According to r2SCAN, the thallium zinc fluoride Tl5Zn2F13 (Cmmm) has a ρ of 7.92 g/cm^3, a ΔE vs. competing phases of 19 meV/atom and a cohesive energy of the solid of 3.41 eV/atom.
According to r2SCAN+U, the lithium titanium oxide Li4Ti3O8 (C2) has a calculated band-gap energy of 2.67 eV.
According to r2SCAN, the thorium iron germanide ThFeGe (I4_1md) has an E_form of -0.42 eV/atom.
At the r2SCAN+rVV10 level, Na6BiH2Br (P4/mmm) shows a net spin moment of 0.00 Bohr magnetons per atom.
At the r2SCAN level, Li2CuHfO4 (Imm2) shows a ρ of 6.81 g/cm^3, a ΔE vs. competing phases of 57 meV/atom and a cohesive energy of the solid of 5.48 eV/atom.
Measurements on AgPdF6 (P-1) find a volume of 13.19 Å³/atom (diffraction). At the PBE level, the silver palladium fluoride AgPdF6 (P-1) shows an average volume per atom of 14.6 A^3/atom.
At the r2SCAN+rVV10 level, GaLiGeSe4 (I-4) shows a ρ of 4.45 g/cm^3, a ΔE vs. competing phases of 3 meV/atom and a cohesive energy of the solid of 3.51 eV/atom.
According to r2SCAN+U, Ta2MnO5F2 (I-4m2) has a donor d-state share of the VB top or acceptor d-state share of the CB bottom (whichever is smaller) of 7 %.